[GFN1-xTB (tight binding)] δ′-dititanium nitride (space group I41/amd, No. 141), -1.5% biaxial strain in the (001) plane: volume = 12.1 Å³ per atom; vs experiment: unstrained Ti2N (I41/amd): volume 12.58 Å³/atom (diffraction)
[PBEsol+D3(BJ)] monoclinic BiSbSe3 (space group P21/m, No. 11): calculated band gap = 0.00 eV
[MACE-MPA-0 (machine-learned potential)] La5YO9 (space group P3m1) (remark: without LO-TO splitting): highest zone-center phonon = 503 cm⁻¹
[DFT (PBE)] LiMn2S4 (space group Fd-3m), -2.25% uniaxial strain along [110]: magnetic moment = 0.72 μB per atom
[DFT (LDA)] tetragonal ZnCdS2 (space group P-4m2, No. 115), +2% uniaxial strain along [110], other dimensions held (remark: without LO-TO splitting): highest zone-center phonon = 308 cm⁻¹
[PBE+D3(BJ)] Sb2Se3 (space group Pnma) (remark: doubtful: the k-points may have missed a band edge, or a crossing of bands): electron effective mass = 0.50 electron masses; vs experiment: electron mass 2.2 m_e
[HSE03] orthorhombic Sn2GeSiO8 (space group Cmm2, No. 35): calculated smallest direct gap = 3.059 eV
[PET-OMat-S (machine-learned potential)] hexagonal copper(II) oxide (space group P63mc, No. 186): shear modulus (Hill average) = 19.86 GPa, Young's modulus (Hill average) = 56.80 GPa, elastic constant C11 = 152.2 GPa, elastic constant C12 = 119.7 GPa, elastic constant C13 = 116.0 GPa, elastic constant C33 = 237.8 GPa; vs experiment: CuO (C2/c): shear modulus 47 GPa (polycrystal, measured elastic data extrapolated to full density), Young's modulus 125 GPa (polycrystal, measured elastic data extrapolated to full density)
[DFT (PBEsol)] NbW2Re (space group P4mm): lowest optical phonon at the zone centre (negative if imaginary) = 127.1 cm⁻¹
[DFT (r2SCAN)] Pb8Se7Te (space group C2/m), +2% biaxial strain in the (100) plane: calculated smallest direct gap = 0.507 eV
[MACE-MPA-0 (machine-learned potential)] B1 lead(II) telluride, +2.4% uniaxial strain along [001], other dimensions held: energy relative to the unstrained cell = 5.348 meV/atom, uniaxial stress, positive in tension = 1.939 GPa
[AM05] antifluorite lithium sulphide (space group Fm-3m, No. 225), -2% biaxial strain in the (001) plane: volume = 15.0 Å³ per atom; vs experiment: unstrained Li2S (Fm-3m): volume 15.62 Å³/atom (diffraction)